Calculated properties

## AuGaTe₂ in P4/nmm
PBE results
V/N: 24.9 Å³ per atom

## LiAuCuAl in F-43m
PET-OMat-S (machine-learned potential) results
V/N: 14.1 Å³ per atom

## GaBiO₂Te in I4mm
PBE results
V/N: 18.1 Å³ per atom

## Bi₃Ge in Cm
PET-OMat-S (machine-learned potential) results
V/N: 32.4 Å³ per atom

## MnCu7Sb4 in Amm2
PBE results
V/N: 16.8 Å³ per atom

## YCo₂NiO₆ in Cmcm
PBE+U results
V/N: 11.5 Å³ per atom

## GaAlNSb in R3m, at a pressure of 4 GPa
PBE+D3(BJ) results
V/N: 16.9 Å³ per atom

## Al₂AsSb in Cm
PBEsol results
V/N: 26.0 Å³ per atom

## Mn₆IrPd in P-6m2, uniaxial [0001] strain of +0.8%
PBE results
V/N: 11.8 Å³ per atom

## ilmenite-type lithium niobate
PBE results
V/N: 11.6 Å³ per atom
measured: volume 11.26 Å³/atom (diffraction)

## Hf₃Zr₂N₅ in R-3m, (0001) biaxial strain, ε = +1%
PET-MAD-S 1.6 (machine-learned potential) results
V/N: 12.0 Å³ per atom

## CdZnGa₄O₈ in F-43m
PBEsol results
V/N: 11.0 Å³ per atom